DFT results

[rev-vdW-DF2] SnGePCl, sheet, +2.25% biaxial strain in its plane: electron affinity = 4.80 eV
[PET-OMat-S (machine-learned potential)] WRuIr2O8 (Cmmm, #65): cell volume per atom = 11.2 Å^3/atom
[PBE+D3(BJ)] InGaAsSb (R3m, #160), under biaxial strain of -1% in the (0001) plane: calculated band gap = 0.00 eV
[PBEsol] Mo2S2SeTe (P3m1), -1% uniaxial strain along [0001]: calculated minimum vertical band gap = 0.533 eV
[LAK] ZrSi3O8 (Immm, #71): directionally averaged hole effective mass (harmonic mean) = 1.635 m_0
[LDA] InGaSe2 (I4/mcm, #140): E_form = -0.45 eV atom⁻¹
[PBEsol] orthorhombic YCrO3, applied [100]–[001] shear of +3.6% (remark: not the ground state): average distance from each atom to its closest neighbor = 2.021 Å, shortest O–neighbor distance in the first coordination shell = 1.955 Å, first-shell O bond distance (max.) = 2.286 Å
[r2SCAN+rVV10] LaScAl2O6 (Imm2): calculated band gap = 4.23 eV
[PBEsol] MnP-type IrSi: N(E) within ~0.2 eV of EF = 0.392 states/eV per atom
[PBE] InGa2N3 (Cm, #8), ε_biax = -3% in the (001) plane, all other strains zero: calculated minimum vertical band gap = 1.011 eV
[PBE] Ga3As2Sb (I-4m2, #119): cell volume per atom = 25.9 Å^3/atom
[PBE] Ni4SiGe3 (Pm), +2% biaxial strain in the (001) plane: cell volume per atom = 13.6 Å^3/atom
[PBEsol] SiGe (Pmma, #51), applied [010]–[100] shear of +3.6% (remark: without LO-TO splitting): highest optical phonon frequency at Γ = 479 cm^-1; vs measured: Si0.5Ge0.5 (diamond-type random alloy, Fd-3m): highest zone-centre phonon 490 cm⁻¹ (film, 300 K, Raman scattering)
[MS2] Sb2Se5 (Fdd2, #43): calculated band gap = 1.36 eV
[PBE] tetragonal YOCl, under biaxial strain of +3% in the (110) plane: unit cell dimension a = 3.937 Å, length of lattice vector c = 6.959 Å, D_calc = 4.325 g/cm3, average distance from each atom to its closest neighbor = 2.529 Å, shortest O–neighbor distance in the first coordination shell = 2.260 Å, first-shell O bond distance (max.) = 2.260 Å; vs measured: unstrained YOCl (P4/nmm): a = 3.908, c = 6.605 Å
[PBE] HfGeO4 (P-421m, #113): K0 = 202 GPa; vs measured: HfGeO4 (I41/a): bulk modulus 242 GPa